Computed values

crystal & space group & case & theory & remark & result & experiment \\
\hline
cubic perovskite TlCdCl3 & - & - & GGA-PBE & - & theoretical density 4.885 g/cm³; mean nearest-neighbour distance 2.837 Å; a-axis length 5.239 Å; avg. NN distance at the Tl site (12 neighbors) 3.705 Å & TlCdCl3 (phase not stated): density 5.31 g/cm³ \\
ordered W0.75Mo0.25Se2 & Pmm2, no. 25 & (010)-plane biaxial strain: -0.75% & vdW-DF & - & directional harmonic mean hole mass ⟨1/mh*⟩⁻¹ 0.876 m_e & - \\
InN & - & (0001)-plane biaxial strain: -0.75% & PBE0 & - & calculated bandgap 1.4 eV & unstrained InN (P63mc): band gap 0.7 eV (photoluminescence) \\
ε-Ag3Sn & Pmmn & - & GGA-PBE & - & a-axis length 4.889 Å; b-axis length 6.089 Å; lattice parameter c 5.220 Å; theoretical density 9.454 g/cm³; mean nearest-neighbour distance 2.980 Å; min. Sn–1NN distance 3.002 Å & a = 4.78, b = 5.968, c = 5.184 Å (diffraction, on the paper's own axes), density 9.83 g/cm³ (aged filings) \\
B2AsSb & P-4m2, no. 115 & - & GGA-PBE & - & C33 222.5 GPa; C44 117.2 GPa; VRH Poisson's ratio 0.155; Vickers hardness (empirical model) 15.19 GPa; longitudinal wave velocity of the polycrystalline aggregate 6.603 km s⁻¹; transverse acoustic velocity vT in polycrystalline form 4.220 km s⁻¹ & - \\
SnF2 & Fm-3m, no. 225 & - & SevenNet-l3i5 (machine-learned potential) & - & energy relative to the P41212 phase 72.60 meV per atom & - \\
La2GaAlO6 & C2/m, no. 12 & - & DFT-LDA & - & CBM effective mass 0.68 m_e & - \\
CdZn2S3 & P3m1, no. 156 & - & SevenNet-l3i5 (machine-learned potential) & - & mean atomic volume 22 Å3/atom & - \\
Mn3Fe3Sn2 & P-6m2 & -3% biaxial strain in the (0001) plane & GGA-PBE & - & a-axis length 5.314 Å; lattice parameter c 4.352 Å; theoretical density 8.892 g/cm³; mean nearest-neighbour distance 2.494 Å; min. Sn–1NN distance 2.659 Å; distance from tin to the furthest atom in its first coordination sphere 2.741 Å & - \\
CoPd & P-6m2 & - & GGA-PBEsol & - & D(E) averaged from about 0.2 eV below to about 0.2 eV above EF 1.029 states/eV per atom; mean Fermi speed 3.306 10⁵ m/s; spin polarisation near the Fermi level -73.71 %; highest spin magnetic moment among all atomic sites 1.914 Bohr magnetons & CoPd (phase not stated): ordered moment 1.97 μB (for Co, neutron diffraction) \\
MoSeTe & P3m1 & +1.5% biaxial strain in the (0001) plane & LDA (VWN) & - & calculated direct band gap 0.578 eV & - \\
Hf2ZrNb3N6 & P3m1, no. 156 & (0001)-plane biaxial strain: +2% & DFT-LDA & - & D(E) averaged from about 0.4 eV below to about 0.4 eV above EF 0.393 states/eV per atom; strain energy 13.24 meV per atom; avg. in-plane stress (+ = tension) 9.649 GPa & - \\
GeHf3O8 & P312 & - & GGA-PBEsol & - & mean atomic volume 27 Å3/atom & - \\
MoWSe4 & P-3m1 & -1.2% uniaxial strain along [11-20] & MACE-MPA-0+D3(BJ) (machine-learned potential) & - & strain energy 1.721 meV per atom; longitudinal stress in uniaxial tension (+) or compression (−) -2.286 GPa & - \\
CoSb2 & Pa-3 & - & r2SCAN meta-GGA & - & D(E) averaged from about 0.4 eV below to about 0.4 eV above EF 0.861 states/eV per atom & - \\
B2 CoFe & Pm-3m, no. 221 & (001)-plane biaxial strain: -1% & GGA-PBE & - & D(E) averaged from about 0.2 eV below to about 0.2 eV above EF 0.733 states/eV per atom; mean Fermi speed 3.841 10⁵ m/s; spin polarisation near the Fermi level -57.96 %; highest spin magnetic moment among all atomic sites 2.719 Bohr magnetons & unstrained CoFe (ordered CsCl type, Pm-3m): ordered moment 3.05 μB (for Fe, approximate) \\
CaMgCuO3 & Imm2, no. 44 & pressure: 8 GPa & RPBE+D3 & - & D(E) averaged from about 0.2 eV below to about 0.2 eV above EF 0.116 states/eV per atom & - \\
Li2MnCl4 & Fmmm, no. 69 & (001)-plane biaxial strain: -1.5% & GGA-PBE & - & highest spin magnetic moment among all atomic sites 4.371 Bohr magnetons; strain energy 1.881 meV per atom; avg. in-plane stress (+ = tension) -0.942 GPa & - \\
PbMo5Ge6 & P3m1 & - & GGA-PBE & - & calculated bandgap 0.0 eV & - \\
Bi2Te3 & R-3m, no. 166 & +1.6% (0001) biaxial strain, out-of-plane dimension fixed & DFT-LDA & without LO-TO splitting & highest-frequency Γ mode without LO–TO splitting 136 1/cm & unstrained Bi2Te3 (R-3m): highest zone-centre phonon 137.6 cm⁻¹ (4 K, Raman scattering) \\
NbSe2 & I41/a, no. 88 & - & GGA-PBEsol & - & formation energy -0.7 eV atom⁻¹ & - \\
BAs & P63/mmc & - & rev-vdW-DF2 & - & mean atomic volume 18 Å3/atom & BAs (F-43m): volume 13.63 Å³/atom (diffraction) \\
In4PAs2Sb & Cm, no. 8 & - & PET-OMAD-S (machine-learned potential) & without LO-TO splitting & highest-frequency Γ mode without LO–TO splitting 299 1/cm & - \\
LaMnZn2 & P4/mmm, no. 123 & - & PET-OMat-S (machine-learned potential) & - & C44 39.09 GPa; VRH Poisson's ratio 0.296 & - \\
Ga2PAs & P3m1 & -3% biaxial strain in the (10-10) plane & r2SCAN+D3(BJ) & - & mean atomic volume 20 Å3/atom & - \\
rosiaite (PbSb2O6) & - & (10-10)-plane biaxial strain: +2.4% & r2SCAN meta-GGA & - & lattice parameter c 5.539 Å; theoretical density 6.649 g/cm³; mean nearest-neighbour distance 2.065 Å; min. Pb–1NN distance 2.600 Å; distance from lead to the furthest atom in its first coordination sphere 2.653 Å; out-of-plane strain normal to (10-10) -1.702 % & unstrained PbSb2O6 (hexagonal, P-31m): a = 5.298, c = 5.375 Å (X-ray diffraction) \\
cubic SbRb3 & - & - & r2SCAN meta-GGA & - & CBM effective mass 0.15 m_e & - \\
Pb2ZrHfO6 & P4mm & +0.5% biaxial strain in the (001) plane & GGA-PBE & - & CBM effective mass 0.33 m_e & - \\
Cr7MoN8 & Cm & +1.5% biaxial strain in the (001) plane, other dimensions held & MACE-MPA-0 (machine-learned potential) & - & strain energy 6.076 meV per atom; avg. in-plane stress (+ = tension) 7.369 GPa & - \\
Ta3WMo4N4 & P4mm, no. 99 & (001)-plane biaxial strain: +0.75% & GGA-PBEsol & - & mean atomic volume 12 Å3/atom & - \\
MoPtSe4 & P-6m2, no. 187 & - & LDA (VWN) & - & D(E) averaged from about 0.2 eV below to about 0.2 eV above EF 0.570 states/eV per atom & - \\
AsSbSTe2 & Pm & - & r2SCAN meta-GGA & doubtful: it includes the strain energy of another functional's geometry & formation energy 0.0 eV atom⁻¹ & - \\